Calculated properties

Calculations on Y2C (space group R-3m, #166) (at a pressure of 6 GPa) with DFT (PBEsol) yield a resistivity from phonons at 300 K (in the basal plane) of 40.64 μΩ cm, a resistivity from phonons at 300 K (along c) of 75.33 μΩ cm, an electron-phonon coupling constant λ of 0.318 and an electrons' mean free path at 300 K of 3.774 nm. In the lab, Y2C (R-3m) at ambient pressure shows a resistivity of 446 μΩ cm (293 K).
Calculations on TiP-type ZrAs (space group P63/mmc) (-1% biaxial strain in the (0001) plane) with DFT (PBEsol) (remark: doubtful: the k-mesh, or the interpolation on it, may be too coarse) yield a resistivity from phonons at 300 K (in the basal plane) of 26.51 μΩ cm, a resistivity from phonons at 300 K (along c) of 36.70 μΩ cm, an electron-phonon coupling constant λ of 0.225 and an electrons' mean free path at 300 K of 10.39 nm. When unstrained ZrAs (P63/mmc) is measured, the resistivity is 393 μΩ cm (powder, 300 K, four-lead).
With DFT (r2SCAN), we obtain for hexagonal MgB2 a resistivity from phonons at 300 K (in the basal plane) of 6.637 μΩ cm, a resistivity from phonons at 300 K (along c) of 6.189 μΩ cm, an electron-phonon coupling constant λ of 0.683 and an electrons' mean free path at 300 K of 18.51 nm. When it is measured, the resistivity is 9.6 μΩ cm (polycrystal, 300 K) and the electron–phonon coupling constant is 0.9 (by McMillan's formula, from measured Tc and average phonon energy, mu* = 0.1 assumed).
With DFT (PBEsol), we obtain for CuAl (space group P6_3/mmc, #194) a resistivity from phonons at 300 K (in the basal plane) of 9.036 μΩ cm, a resistivity from phonons at 300 K (along c) of 8.881 μΩ cm, an electron-phonon coupling constant λ of 0.375 and an electrons' mean free path at 300 K of 12.08 nm. As measured, CuAl (C2/m) has a resistivity of 11.4 μΩ cm. As measured, CuAl (body-centered orthorhombic) has a resistivity of 11.4 μΩ cm.
Calculations on body-centered cubic Li ((001) plane strained biaxially by -4.5%) with DFT (r2SCAN) yield a resistivity from phonons at 300 K (in the basal plane) of 9.793 μΩ cm, a resistivity from phonons at 300 K (along c) of 9.109 μΩ cm, an electron-phonon coupling constant λ of 0.416 and an electrons' mean free path at 300 K of 12.21 nm. Experimentally, unstrained Li (Im-3m) has a resistivity of 8.55 μΩ cm (273 K, conductivity). Experimentally, unstrained Li (bcc, Im-3m) has a resistivity of 9.35 μΩ cm (295 K). Experimentally, unstrained Li (phase not stated) has an electron–phonon coupling constant of 0.41 (empirical, from tunnelling, Tc and specific heat).
With DFT (PBEsol), we obtain for Ru3Pt (space group P-6m2, #187) a resistivity from phonons at 300 K (in the basal plane) of 8.623 μΩ cm, a resistivity from phonons at 300 K (along c) of 16.52 μΩ cm, an electron-phonon coupling constant λ of 0.385 and an electrons' mean free path at 300 K of 6.777 nm.
Calculations on Pt2Ga3 (space group P-3m1) (on the lattice of Pt2Cu3) with DFT (PBEsol) yield a resistivity from phonons at 300 K (in the basal plane) of 11.75 μΩ cm, a resistivity from phonons at 300 K (along c) of 23.12 μΩ cm, an electron-phonon coupling constant λ of 0.451 and an electrons' mean free path at 300 K of 11.49 nm.
With DFT (r2SCAN), we obtain for TaMoCN (space group P3m1, #156) a resistivity from phonons at 300 K (in the basal plane) of 32.57 μΩ cm, a resistivity from phonons at 300 K (along c) of 36.32 μΩ cm, an electron-phonon coupling constant λ of 0.365 and an electrons' mean free path at 300 K of 7.782 nm.